Task: estimate the AM05 result for tetragonal NpS₂ [P4/nmm, no. 129].
Answer: mean atomic volume 18.3 A^3/atom

Q: What does PET-OMat-S (machine-learned potential) give for tetragonal ordered BeGe₀.₅Si₀.₅As₂ [I4̄, no. 82]?
A: The mean atomic volume is 19.8 A^3/atom.

Task: estimate the HSE06+D3 result for cubic SiCl₄ [I4̄3m, no. 217].
Answer: mean atomic volume 36.7 A^3/atom

Task: estimate the r2SCAN meta-GGA result for orthorhombic W₃Hf₂Ta₃ [Immm, no. 71].
Answer: mean atomic volume 17.9 A^3/atom

Q: What does AM05 give for Ti5Fe4Au [P4/mmm]?
A: The mean atomic volume is 13.2 A^3/atom.

Q: What does DFT (PBEsol) give for Cs2Lu2Bi2S [I4/mmm] (+1.6% uniaxial strain along [100])?
A: The mean atomic volume is 36.8 A^3/atom.

Task: estimate the rev-vdW-DF2 result for orthorhombic Pb₃C [Cmme, no. 67].
Answer: mean atomic volume 28.1 A^3/atom

Q: What does DFT (PBEsol) give for hexagonal MnCo₃ [P6̄m2, no. 187] (remark: doubtful)?
A: The mean atomic volume is 10.1 A^3/atom.

Task: estimate the r2SCAN+SOC result for tetragonal Ru₃WNb₂Ti₂ [P4mm, no. 99].
Answer: mean atomic volume 15.5 A^3/atom

Q: What does DFT (PBEsol) give for tetragonal Ga₅Cu₃Ru [I4̄m2, no. 119] (under an applied pressure of 20 GPa)?
A: The mean atomic volume is 13.5 A^3/atom.

Q: What does DFT (PBEsol) give for tetragonal NiIr₈ [I4/mmm, no. 139] (under an applied pressure of 10 GPa)?
A: The mean atomic volume is 13.4 A^3/atom.

Q: What does r2SCAN meta-GGA give for orthorhombic NbZrSiGe [Pmmm, no. 47] (+0.5% isotropic strain within the (100) plane)?
A: The mean atomic volume is 17.6 A^3/atom.

Task: estimate the rev-vdW-DF2 result for trigonal Sn₃SSe₂Te₃ [P3m1, no. 156].
Answer: mean atomic volume 28.3 A^3/atom

Task: estimate the DFT (PBEsol) result for LaY2RhPd2Al3 [Amm2] (-1.5% uniaxial strain along [001]).
Answer: mean atomic volume 19.7 A^3/atom

Task: estimate the r2SCAN+D3(BJ) result for hexagonal OsO₂F₄ [P6₁, no. 169].
Answer: mean atomic volume 13.4 A^3/atom

Task: estimate the PET-OMat-S (machine-learned potential) result for CoPtNi2 [P4/mmm].
Answer: mean atomic volume 12.1 A^3/atom

Task: estimate the MACE-MPA-0 (machine-learned potential) result for rhombohedral ordered Na₀.₅Li₀.₅PbCl₃ [R3, no. 146].
Answer: mean atomic volume 27.8 A^3/atom

Task: estimate the DFT (PBEsol) result for tetragonal CuZrMg [P4/nmm, no. 129].
Answer: mean atomic volume 18.3 A^3/atom

Task: estimate the N12 result for trigonal ordered Sr₀.₅Ca₀.₅AgAs₀.₅P₀.₅ [P3̄m1, no. 164] (-1.5% isotropic strain within the (0001) plane).
Answer: mean atomic volume 21.4 A^3/atom

Q: What does r2SCAN meta-GGA give for trigonal RhScBaO₆ [P3̄1c, no. 163] (-2% isotropic strain within the (0001) plane)?
A: The mean atomic volume is 15.3 A^3/atom.

Task: estimate the DFT-LDA result for CSe2 [P63/mmc] (remark: doubtful: it relaxed to a cell whose proportions differ from the given one's by over 8%).
Answer: mean atomic volume 15.9 A^3/atom

Q: What does r2SCAN+D3(BJ) give for triclinic CF₅NS₂ [P1̄, no. 2] (under an applied pressure of 6 GPa)?
A: The mean atomic volume is 11.5 A^3/atom.
Experiment gives CF5NS2 (P-1) at ambient pressure a volume of 15.72 Å³/atom (diffraction).

Task: estimate the DFT (PBEsol) result for tetragonal OsU₂C₂ [I4/mmm, no. 139] (+1.2% isotropic strain within the (001) plane).
Answer: mean atomic volume 14.6 A^3/atom

Task: estimate the MACE-MPA-0 (machine-learned potential) result for tetragonal SnCo₂Fe [P4/mmm, no. 123].
Answer: mean atomic volume 13.3 A^3/atom